crystal	space group	case	method	remark	result	experimental value
NbCrN2	P3m1	-	PBE	-	density 6.071 g/cm³; mean distance to the nearest neighbour 1.931 Å; lattice constant a 3.159 Å; lattice constant c 5.473 Å; mean distance from the Cr site to its 4 nearest neighbours 1.892 Å	-
HfPtSe2Te2	P2/m	-	HSE06	-	calculated band gap 0.00 eV	-
PbSi5Ge6	P3m1	uniaxially strained by +2% along [0001], zero transverse strain	SevenNet-l3i5 (machine-learned potential)	-	energy relative to the unstrained cell 2.894 meV/atom; uniaxial stress, positive in tension 1.935 GPa	-
SiGe	Imm2	-	Tersoff (force field)	without LO-TO splitting	highest zone-center phonon frequency 508 cm-1	Si0.5Ge0.5 (diamond-type random alloy, Fd-3m): highest zone-centre phonon = 490 cm⁻¹ (film, 300 K, Raman scattering)
TiTaRu2	P4/mmm	-	r²SCAN	-	lowest optical phonon at the zone centre (negative if imaginary) 131.4 cm⁻¹	-
MgHg2N2	I4/mcm	-	PET-OMat-S (machine-learned potential)	-	lowest optical phonon at the zone centre (negative if imaginary) -173.9 cm⁻¹	-
Pd2TeSe3	Pc	(001) biaxial strain, ε = -3%	rev-vdW-DF2	doubtful	longest distance from Te to its first shell of neighbours 2.795 Å	-
ScLuO3	R3	-	PBE	-	hole mass (harmonic mean over directions) 1.318 m_e; energy relative to the R32 order -10.70 meV/atom	-